Computed values

1. ordered Si<sub>0.625</sub>Ge<sub>0.375</sub> (P-43m), at 2 gigapascals: LAK calculated bandgap energy 1.1 eV
2. Pd<sub>4</sub>Ni<sub>4</sub>Ge<sub>3</sub>Si<sub>5</sub> (Pm): r2SCAN formation energy from the elements -0.4 eV per atom
3. ordered W<sub>0.5</sub>Mo<sub>0.5</sub> (Cmme), ε<sub>biax</sub> = +2% in the (010) plane: PBE density of electronic states g(E) within roughly 0.2 eV on either side of the Fermi level 0.578 states/eV per atom, mean Fermi speed 6.985 10⁵ m/s, strain energy 17.36 meV atom⁻¹, average in-plane stress (tensile positive) 8.463 GPa
4. CdHfSi<sub>2</sub>O<sub>7</sub> (C2): r2SCAN calculated bandgap energy 4.2 eV
5. ordered CdS<sub>0.75</sub>Se<sub>0.25</sub> (P3m1): PBE unit-cell parameter a 4.245 Å, c 13.84 Å, density 4.803 g cm⁻³, average nearest-neighbor distance ⟨d<sub>NN</sub>⟩ 2.584 Å, distance from selenium to the closest atom in its first coordination shell 2.646 Å, distance from selenium to the furthest atom in its first coordination sphere 2.687 Å
6. Ge4SSeTe2 (Pm): rev-vdW-DF2 atomic volume 25 Å3/atom
7. ordered CdSe<sub>0.5</sub>Te<sub>0.5</sub> (R3m), ε<sub>biax</sub> = -1.2% in the (0001) plane: PBE ε<sub>zz</sub> (z normal to the (0001) plane) 0.956 %
8. intermetallic Fe<sub>3</sub>CoNi<sub>2</sub> (C2/m), uniaxial strain ε = +1% along [001]: PBE density of electronic states g(E) within roughly 0.2 eV on either side of the Fermi level 0.892 states/eV per atom, near-E<sub>F</sub> spin polarization -60.40 %, largest on-site spin moment 2.631 μ_B, strain energy 0.773 meV atom⁻¹, uniaxial stress (tension positive) 2.075 GPa
9. Nb<sub>5</sub>C<sub>2</sub>N<sub>3</sub> (R-3m): SevenNet-l3i5 (machine-learned potential) formation energy from the elements -0.8 eV per atom
10. NdTbCo2O6 (Pmc21): PBE+U formation energy from the elements -2.6 eV per atom
11. ordered Mo<sub>0.5</sub>W<sub>0.5</sub>S<sub>2</sub>, atomically thin sheet: LDA ionization potential (IP) 6.1 eV
12. PbSi4C5 (I-4m2): PET-OMat-S (machine-learned potential) elastic stiffness coefficient c<sub>44</sub> 162.4 GPa
13. In2GaAlO6 (R3), +4.5% biaxial strain in the (10-10) plane: HSE03 calculated bandgap energy 3.0 eV
14. BaO<sub>6</sub>BrCl (Cc), ε<sub>biax</sub> = +1.6% in the (010) plane: PBEsol (remark: doubtful) electron effective mass 1.79 m_e
15. wurtzite CdO (P63mc), +2% biaxial strain in the (0001) plane: PBEsol wavenumber of the lowest-lying optical phonon at the Brillouin zone centre (negative if imaginary) 62.04 cm-1
16. metallic silver (Fm-3m): SevenNet-0 (machine-learned potential) atomic volume 18 Å3/atom; vs measured: volume 16.87 Å³/atom (diffraction)
17. Hf<sub>3</sub>GeO<sub>8</sub> (P2/m): PBE mean bond length between the Hf site and its 6 nearest neighbours 2.095 Å
18. SnSi2Ge3 (Imm2), -2.4% biaxial strain in the (001) plane: RPBE calculated minimum vertical band gap 0.486 eV
19. magnesium lanthanum germanide MgLa<sub>2</sub>Ge<sub>2</sub> (P4/mbm), uniaxial strain ε = -3% along [110]: PET-OMat-S (machine-learned potential) strain energy 5.949 meV atom⁻¹, uniaxial stress (tension positive) -2.430 GPa
20. intermetallic CoCu (P6<sub>3</sub>/mmc): LAK (remark: doubtful: it includes the strain energy of another functional's geometry) formation energy from the elements 0.1 eV per atom
21. Ge<sub>3</sub>TiO<sub>8</sub> (Cmmm): AM05+U (remark: doubtful: it relaxed to a cell whose proportions differ from the given one's by over 8%) calculated bandgap energy 0.2 eV
22. tungsten chromium oxide WCrO<sub>6</sub> (P4/mmm): PET-MAD-S 1.6 (machine-learned potential) elastic stiffness coefficient c<sub>44</sub> 75.82 GPa, Hill-averaged Poisson ratio 0.265, v<sub>L</sub> (polycrystal) 8.468 km/s, isotropic aggregate V<sub>S</sub> 4.790 km/s, Debye temperature from elastic wave velocities 679.2 K
23. CuAu-I Al<sub>0.5</sub>In<sub>0.5</sub>As: PBEsol unit-cell parameter a 4.158 Å, c 5.874 Å, density 4.769 g cm⁻³, average nearest-neighbor distance ⟨d<sub>NN</sub>⟩ 2.512 Å, distance from arsenic to the closest atom in its first coordination shell 2.477 Å, distance from arsenic to the furthest atom in its first coordination sphere 2.617 Å
24. Al6PAs2Sb3 (Pm): PBE (remark: doubtful: it includes the strain energy of another functional's geometry) formation energy from the elements -0.3 eV per atom